WGeSi in #43 by DFT (PBEsol) → near-Fermi-level density of states (DOS, window half-width ≈ 0.2 eV) 0.407 states/eV per atom
In$_2$GaN$_3$ in #44 by DFT (r2SCAN) → calculated E$_g$^dir 0.383 eV
ordered WSe$_{0.5}$Te$_{1.5}$ in #6 by r2SCAN+D3(BJ) → volumetric mass density 9.226 g/cc, avg. NN distance r$_{NN}$ 2.673 Å, a 6.191 Å, b 3.443 Å, conventional unit-cell parameter β 93.21 deg, mean distance between the tungsten site and the 8 closest atoms 2.746 Å
ordered SnS$_{0.5}$Se$_{0.5}$ in #31 by DFT-LDA (remark: doubtful: it includes the strain energy of another functional's geometry) → formation enthalpy -0.48 eV atom⁻¹
ordered Sn$_{1.5}$Ge$_{0.5}$C in #156 by DFT (PBE) → volumetric mass density 6.134 g/cc, avg. NN distance r$_{NN}$ 2.288 Å, a 3.815 Å, c lattice constant 9.724 Å, average distance from the Sn site to the atoms in its nearest-neighbour shell 2.280 Å
Mg$_2$SnGeN$_4$ in #7, -2% uniaxial strain parallel to [001] by HSE06@PBE → calculated band gap 3.00 eV
Pb$_2$ZrTiO$_6$ in #160 by BLYP → ΔE relative to Cm 13.47 meV per atom
Sc$_2$O$_3$ in #167, at 4 GPa by hybrid DFT (HSE06) → calculated band gap 6.12 eV [observed: Sc2O3 (cubic, Ia-3) at ambient pressure: band gap 6.0 eV]
AuCd in #194 by PET-OMAD-S (machine-learned potential) → volume 21.6 Å³ per atom [observed: AuCd (Pm-3m): volume 18.30 Å³/atom (diffraction)]
InGaAsSb in #160 by DFT (PBEsol) → volume 28.4 Å³ per atom
tetragonal PbTiO$_3$ in #99, +1.6% biaxial strain parallel to (110) by PBE0 → calculated E$_g$^dir 4.511 eV
rutile MnF$_2$, +2.4% biaxial strain parallel to (001) by SCAN (remark: not the ground state) → highest spin magnetic moment among all atomic sites 4.537 Bohr magnetons [observed: unstrained MnF2 (rutile, P42/mnm): ordered moment 5 μB (for Mn)]